DFT results

Experiment gives unstrained WN (P-6m2) a volume of 10.23 Å³/atom (diffraction). r²SCAN-L predicts that delta-WN in P-6m2 (+4.5% uniaxial strain along [0001]) has a volume of 10.5 A^3/atom.

DFT (PBEsol) predicts that Br1 I2 Pb1 Tl1 in Pmmm has a volume of 40.7 A^3/atom.

HSE06 hybrid DFT predicts that Ba4 I1 Sb1 Te2 in I4/mmm has a volume of 44.5 A^3/atom.

BEEF-vdW predicts that Al1 Co2 in P63/mmc has a volume of 11.7 A^3/atom.

rev-vdW-DF2 predicts that Sn1 Te4 Zr1 in Cmc21 (ε_[010] = +2.25%, uniaxial) has a volume of 32.1 A^3/atom.

HSE06 hybrid DFT predicts that chalcopyrite-type zinc tin phosphide ((001) biaxial strain, ε = +1%) has a volume of 23.0 A^3/atom.

DFT (PBEsol) predicts that P1 S2 Sc4 Se1 in P2/m has a volume of 18.0 A^3/atom.

MACE-MPA-0 (machine-learned potential) predicts that IrCo3 in Imm2 (-0.8% biaxial strain in the (001) plane) has a volume of 11.8 A^3/atom.

PET-OMat-S (machine-learned potential) gives CdPd2Ag in Fm-3m a volume of 17.0 A^3/atom.

MACE-MPA-0 (machine-learned potential) gives Cu4 Mo1 in I4/m a volume of 12.8 A^3/atom.

PET-MAD-S 1.6 (machine-learned potential) predicts that In4Al3P2As5 in R3m has a volume of 25.2 A^3/atom.

HSE06 hybrid DFT predicts that V6MnCo in Cmmm has a volume of 12.0 A^3/atom.

PET-MAD-S 1.6 (machine-learned potential) predicts that Se4 Zr5 in I4/m (ε_[110] = +1%, uniaxial) has a volume of 22.5 A^3/atom.

PET-OMat-S (machine-learned potential) gives Ag1 Br7 K2 in I4/mmm a volume of 37.6 A^3/atom.

r²SCAN50 gives Ag1 Cu1 Rb2 Te2 in P-6m2 a volume of 32.6 A^3/atom.

r2SCAN meta-GGA gives Cd1 Hg5 S1 Se5 in P3m1 a volume of 29.0 A^3/atom.